{"formula": "RbMg4P2As", "sg": "P4/mmm, No. 123", "case": "+1.2% uniaxial strain along [100]", "xc": "PBEsol", "remark": "without LO-TO splitting", "top optical phonon [cm⁻¹]": 347}
{"formula": "ZrMg2Ga intermetallic", "sg": "I4/mmm, No. 139", "case": "on the lattice of ZrIn2Ga", "xc": "HSE06", "remark": "without LO-TO splitting", "top optical phonon [cm⁻¹]": 286}
{"formula": "HfV5 intermetallic", "sg": "P-3m1, No. 164", "xc": "PBEsol", "remark": "without LO-TO splitting", "top optical phonon [cm⁻¹]": 259}
{"formula": "CsAgPbF6", "sg": "P312", "xc": "r²SCAN", "remark": "without LO-TO splitting", "top optical phonon [cm⁻¹]": 490}
{"formula": "Ge5C3", "sg": "R3m, No. 160", "case": "on the lattice of Si5C3", "xc": "PBEsol", "remark": "without LO-TO splitting", "top optical phonon [cm⁻¹]": 1051}
{"formula": "Tl2SnZn2Te4 (thallium tin zinc telluride)", "sg": "C2/m, No. 12", "xc": "PBEsol", "remark": "without LO-TO splitting", "top optical phonon [cm⁻¹]": 177}
{"formula": "Pb3SSe2", "sg": "P-3m1, No. 164", "xc": "r²SCAN", "remark": "without LO-TO splitting", "top optical phonon [cm⁻¹]": 203}
{"formula": "Rb2AuCuSe2 (rubidium gold copper selenide)", "sg": "C2/m, No. 12", "case": "+2% uniaxial strain along [001], other dimensions held", "xc": "PBEsol", "remark": "without LO-TO splitting", "top optical phonon [cm⁻¹]": 313}
{"formula": "AuGeAs2", "sg": "C2/m, No. 12", "case": "+3% biaxial strain in the (100) plane, other dimensions held", "xc": "r²SCAN", "remark": "without LO-TO splitting", "top optical phonon [cm⁻¹]": 248}
{"formula": "ZrS3", "sg": "P21/m", "case": "+2% uniaxial strain along [100]", "experiment": "unstrained ZrS3 (P21/m): highest zone-centre phonon 525 cm⁻¹ (Raman)", "xc": "rVV10", "remark": "without LO-TO splitting", "top optical phonon [cm⁻¹]": 498}
{"formula": "PtRh3 intermetallic", "sg": "Pm-3m, No. 221", "xc": "HSE06", "remark": "without LO-TO splitting", "top optical phonon [cm⁻¹]": 233}
{"formula": "CaMgGa3 intermetallic", "sg": "I-4m2, No. 119", "xc": "PBEsol", "remark": "without LO-TO splitting", "top optical phonon [cm⁻¹]": 263}
{"formula": "Nb3WS8", "sg": "C2/m", "xc": "HSE06+D3(BJ)", "remark": "without LO-TO splitting", "top optical phonon [cm⁻¹]": 440}
{"formula": "GaIn3As4 (gallium indium arsenide)", "sg": "P-3m1, No. 164", "case": "+1.5% shear strain between [1-100] and [0001]", "xc": "r²SCAN", "remark": "without LO-TO splitting", "top optical phonon [cm⁻¹]": 151}
{"formula": "Rb2Li2SSe", "sg": "P4mm, No. 99", "xc": "PBEsol", "remark": "without LO-TO splitting", "top optical phonon [cm⁻¹]": 376}
{"formula": "BeZn5S4Se2", "sg": "P3m1, No. 156", "xc": "r²SCAN", "remark": "without LO-TO splitting", "top optical phonon [cm⁻¹]": 587}
{"formula": "Cu5InTe (copper indium telluride)", "sg": "P4/mmm, No. 123", "xc": "PBEsol", "remark": "without LO-TO splitting", "top optical phonon [cm⁻¹]": 199}
{"formula": "Ti2Se", "sg": "P63/mmc", "case": "-1.2% biaxial strain in the (0001) plane", "xc": "HSE06", "remark": "without LO-TO splitting", "top optical phonon [cm⁻¹]": 351}
{"formula": "Zr3ScCd4", "sg": "I4mm", "case": "on the lattice of Zr3ScAu4", "xc": "PBEsol", "remark": "without LO-TO splitting", "top optical phonon [cm⁻¹]": 245}
{"formula": "Y2AuO2 (yttrium gold oxide)", "sg": "I4/mmm, No. 139", "xc": "LDA", "remark": "without LO-TO splitting", "top optical phonon [cm⁻¹]": 567}
{"formula": "SiSSe", "sg": "Ima2, No. 46", "case": "+1% biaxial strain in the (010) plane", "xc": "r²SCAN+D3(BJ)", "remark": "without LO-TO splitting", "top optical phonon [cm⁻¹]": 583}
{"formula": "Mg2Cd5STe6", "sg": "R3m, No. 160", "case": "+2.4% biaxial strain in the (0001) plane, other dimensions held", "xc": "HSE06", "remark": "without LO-TO splitting", "top optical phonon [cm⁻¹]": 349}
{"formula": "BeCd2Zn5Te8 (beryllium cadmium zinc telluride)", "sg": "R3m, No. 160", "xc": "PBEsol", "remark": "without LO-TO splitting", "top optical phonon [cm⁻¹]": 469}
{"formula": "AlIn3N2PAs", "sg": "P1, No. 1", "case": "-1% uniaxial strain along [001]", "xc": "PET-MAD-S 1.6 (machine-learned potential)", "remark": "without LO-TO splitting", "top optical phonon [cm⁻¹]": 641}
{"formula": "MoIr", "sg": "P-6m2", "xc": "HSE06", "remark": "without LO-TO splitting", "top optical phonon [cm⁻¹]": 187}
{"formula": "KSnFI2", "sg": "P21/m", "xc": "r²SCAN+rVV10", "remark": "without LO-TO splitting", "top optical phonon [cm⁻¹]": 409}
{"formula": "β-krypton(II) fluoride", "case": "at 1 GPa", "xc": "rVV10", "remark": "without LO-TO splitting", "top optical phonon [cm⁻¹]": 500}
{"formula": "Mg3Cd3S5Se", "sg": "P3m1, No. 156", "xc": "PET-OMAD-S (machine-learned potential)", "remark": "without LO-TO splitting", "top optical phonon [cm⁻¹]": 367}
{"formula": "AlB2-type chromium diboride", "case": "+2.25% biaxial strain in the (11-20) plane", "xc": "SOGGA", "remark": "without LO-TO splitting", "top optical phonon [cm⁻¹]": 951}
{"formula": "In2Ga4NP4As", "sg": "P1, No. 1", "case": "-0.5% biaxial strain in the (100) plane", "xc": "HSE06", "remark": "without LO-TO splitting", "top optical phonon [cm⁻¹]": 556}
{"formula": "ScPtCd", "sg": "I4mm", "xc": "PBEsol", "remark": "without LO-TO splitting", "top optical phonon [cm⁻¹]": 256}
{"formula": "Ca2SnSe3 (calcium tin selenide)", "sg": "P-3m1, No. 164", "xc": "r²SCAN", "remark": "without LO-TO splitting", "top optical phonon [cm⁻¹]": 250}